SevenNet-0 (machine-learned potential) run on delafossite ScCuO2 (R-3m) finished: volume = 13.0 Å³ per atom [lab value: volume 12.75 Å³/atom (diffraction)]
DFT-PBEsol run on Mg3Zn2S3Se2 (R3m), -0.75% uniaxial strain along [1-100] finished: volume = 22.5 Å³ per atom
HISS+SOC run on stannite Cu2ZnSiTe4, -1.2% biaxial strain in the (100) plane finished: volume = 26.3 Å³ per atom
MACE-MPA-0 (machine-learned potential) run on Hg4Se3S (Amm2), -4.5% uniaxial strain along [010] finished: volume = 31.1 Å³ per atom
vdW-DF2 run on Ge2As2Te5 (P-3m1), -2.25% uniaxial strain along [11-20] finished: volume = 32.8 Å³ per atom
PET-MAD-S 1.6+D3(BJ) (machine-learned potential) run on SeS (P1) (remark: doubtful: it relaxed to a cell whose proportions differ from the given one's by over 8%) finished: volume = 26.6 Å³ per atom
DFT-r2SCAN run on InB3N4 (P-4m2) finished: volume = 7.8 Å³ per atom
DFT-r2SCAN run on Cs5AuO2Se (P4/mmm) finished: volume = 37.5 Å³ per atom